Computed values

Compound; Space group; Case; Theory; Remark; Result; expt.
full-Heusler Fe2HfSi; -; -; r2SCAN; -; magnetic moment 0.00 μ_B/atom; -
Cu3SnO5; P1; -; HSE06+D3; -; magnetic moment 0.00 μ_B/atom; -
Cu5ScO4; P2/c; -; r2SCAN; -; "volumetric mass density 5.70 g/cc; E_compound − E_competing phases 92 meV/atom; atomisation energy per atom 4.74 eV/atom"; -
Ti4O(1 3 1) slab; Cmce; -; PBEsol; -; surface energy 2.28 J/m^2; -
Mn4H3; P-42m; -; r2SCAN; -; "shear modulus 50 GPa; Young's modulus 124 GPa"; -
La2NbAg; P4/nmm; -; r2SCAN; the magnetic order is undecided; magnetic moment 0.15 μ_B/atom; -
CaCuMgVSe4; P4/nmm; -; r2SCAN; -; magnetic moment 0.00 μ_B/atom; -
RuSiO4; C2; -; r2SCAN; -; cell volume per atom 11.5 Å³ per atom; -
V4Pd21; I4/m; -; r2SCAN; -; "volumetric mass density 11.03 g/cc; E_compound − E_competing phases 19 meV/atom; atomisation energy per atom 4.39 eV/atom; DOS(E_F) 0.81 per eV per atom"; -
LiMn2FeO4; Ama2; -; r2SCAN+U; -; volumetric mass density 4.07 g/cc; -
Sr3Ti2TcO9; P-3m1; -; r2SCAN+U; -; cell volume per atom 12.1 Å³ per atom; -
Co3Ni3Cu; Pmma; -; r2SCAN; the magnetic order is undecided; magnetic moment 1.11 μ_B/atom; -
BiSc3Te6; R3m; -; r2SCAN+rVV10; -; cell volume per atom 31.3 Å³ per atom; -
Ga2Se; I41/amd; -; r2SCAN+rVV10; -; formation energy per atom -0.32 eV/atom; -
Cr3Te4; C2/m; (001) surface; r2SCAN; -; electron work function 5.23 eV; Cr3Te4 (C2/m): work function = 5.49 eV (film, 7 nm, synchrotron photoemission)
delafossite CuScO2; R-3m; -; r2SCANh; -; magnetic moment 0.00 μ_B/atom; -
TmWO3(PO4); P21; -; r2SCAN+rVV10; -; formation energy per atom -2.90 eV/atom; -
Mn2TeCl2; I-4m2; -; r2SCAN+rVV10; -; cell volume per atom 26.8 Å³ per atom; -
InMoO3; R3c; -; HSEsol; -; cell volume per atom 11.9 Å³ per atom; -
BiRuO4; Fdd2; -; r2SCAN; -; formation energy per atom -1.08 eV/atom; -
MgPd5P4; P2/c; -; r2SCAN+rVV10; -; formation energy per atom -0.50 eV/atom; -
Cu3PdSbSe5; P21/m; -; r2SCAN+rVV10; -; formation energy per atom -0.21 eV/atom; -
BiSnSbO6; P312; -; r2SCAN; -; cell volume per atom 13.7 Å³ per atom; -
Ba3TiN3; P63/m; -; r2SCAN; -; formation energy per atom -0.99 eV/atom; -
NaFe2SbO6(1 0 0) slab; Pbcm; -; r2SCAN+U; -; ionization potential (IP) 5.14 eV; -
Ba2NiAlN3; P21/c; -; r2SCAN; -; "volumetric mass density 5.20 g/cc; E_compound − E_competing phases 35 meV/atom; atomisation energy per atom 4.69 eV/atom"; -
Sr2HgSn; Fm-3m; -; r2SCAN+rVV10; -; magnetic moment 0.00 μ_B/atom; -
aluminium oxide; Cmc21; -; r2SCAN; -; "volumetric mass density 2.58 g/cc; E_compound − E_competing phases 98 meV/atom; atomisation energy per atom 6.35 eV/atom"; Al2O3 (phase not stated): density = 4 g/cm³ (fiber), cohesive energy = 3081.9 kJ/mol (atomization enthalpy from thermochemical formation enthalpies)
NaAlHfSe4; C2/m; -; r2SCAN; -; cell volume per atom 26.0 Å³ per atom; -
Ga2GeO5; Pnnm; -; r2SCAN+U; -; volumetric mass density 4.94 g/cc; density = 4.98 g/cm³
FeIn4Si5; P63/mmc; -; r2SCAN; -; magnetic moment 0.00 μ_B/atom; -
Co3ZnGa3; I4mm; -; r2SCAN; the magnetic order is undecided; "maximum local magnetic moment 0.82 μ_B; net magnetization 0.00 T; magnitude of the spin polarization at the Fermi level 0.00 %"; -